TPSSh predicts that Al2SSe2 (Cc) (on the lattice of Ga2SSe2) has a calculated E_g of 3.59 eV. optPBE-vdW predicts that TiIrCoPt (F-43m) has a calculated E_g of 0.00 eV. LDA predicts that Sr3Nb2O8 (R-3m) has a calculated E_g of 4.08 eV. r2SCANh gives SnPb2TeO4Br2 (Amm2) (+2.4% biaxial strain in (100), no Poisson relaxation) a calculated E_g of 2.37 eV. HSE06 gives MoPt3S8 (C2/m) (remark: not the ground state) a calculated E_g of 0.00 eV. HSE06 predicts that Ti2Ir2CoCuAl2 (P-4m2) (parallel magnetic moments) has a calculated E_g of 0.00 eV. HSE06+D3 predicts that C9H8BrNO2 (P-1) (under 4 GPa) has a calculated E_g of 2.43 eV. BLYP predicts that TiNi6Pb (P4/mmm) has a calculated E_g of 0.00 eV. HSE06@PBE gives Cs3AuGe4 (Pmmn) ((001) plane strained biaxially by -1.2%) a calculated E_g of 1.31 eV. r²SCAN predicts that In3Ag2Co2Sb3 (P3m1) (cell parameters taken from In3Cu2Co2Sb3) has a calculated E_g of 0.00 eV. vdW-DF2 gives vacancy-ordered double perovskite Rb2PtCl6 ((001) plane strained biaxially by +0.5%) a calculated E_g of 1.37 eV. mBEEF predicts that Nb7Ru (Im-3m) (under uniaxial strain of +1.5% in the [001] direction) has a calculated E_g of 0.00 eV. HSE06+D3(BJ) predicts that TaNTe (P4/nmm) (on the lattice of UNTe) has a calculated E_g of 0.00 eV. r²SCAN predicts that In4Te3 (Pnnm) (-4.5% biaxial strain in (100), no Poisson relaxation) (remark: doubtful) has a calculated E_g of 0.16 eV. In the lab, unstrained In4Te3 (In4Se3 type, orthorhombic, Pnnm) shows a band gap of 0.48 eV (direct). rVV10 gives Pd2BiTe (P-6m2) a calculated E_g of 0.00 eV. GGA-PBEsol predicts that ZrScCu (P4/nmm) has a calculated E_g of 0.00 eV. HSE06 predicts that beta-MgMoO4 ((001) plane strained biaxially by -1.5%) has a calculated E_g of 5.30 eV. Experimentally, unstrained MgMoO4 (C2/m) has a band gap of 4.97 eV (single crystal, optical absorption edge). HSE06 predicts that Ti2Si2O7 (C2/m) (cell parameters taken from Sc2Si2O7) (remark: doubtful) has a calculated E_g of 2.53 eV. LDA gives Fe6CGe2 (P-62m) a calculated E_g of 0.00 eV. HSEsol predicts that Pt2FeCo (Imm2) has a calculated E_g of 0.00 eV. r²SCAN gives K2Li4SbAs (Pmm2) a calculated E_g of 1.18 eV. rev-vdW-DF2 predicts that VSe2 (R3m) (under 0.5 GPa) has a calculated E_g of 0.00 eV. HSE06 gives U2CoC2 (I4/mmm) a calculated E_g of 0.00 eV. rMGGAC gives Sb4N6O (Pnnm) a calculated E_g of 1.97 eV. HSE06 predicts that Ba2HfNbO6 (Fm-3m) ((111) plane strained biaxially by +2%) has a calculated E_g of 0.00 eV. HSE06 predicts that Sn2Sb2O7 (C2/m) has a calculated E_g of 0.00 eV. GGA-PBEsol predicts that LaNiO3 (Imma) (-4.5% biaxial strain in (001), no Poisson relaxation) has a calculated E_g of 0.00 eV. When unstrained LaNiO3 (phase not stated) is measured, the band gap is 0 eV (metallic, no gap). SCAN+rVV10 predicts that CaTiIrAl (P4/nmm) ((110) plane strained biaxially by -1.5%) has a calculated E_g of 0.00 eV. SOGGA gives CaAu4P2 (R-3m) a calculated E_g of 0.00 eV. HSE06 gives SnO (P-62m) a calculated E_g of 0.00 eV. As measured, SnO (P4/nmm) has a band gap of 0.7 eV. GGA-PBEsol gives LaCuP (P63/mmc) (cell parameters taken from LaPdP) a calculated E_g of 0.00 eV. HSE06 gives Ag5F4I (I4/m) (+2.25% biaxial strain in (001), no Poisson relaxation) a calculated E_g of 1.76 eV.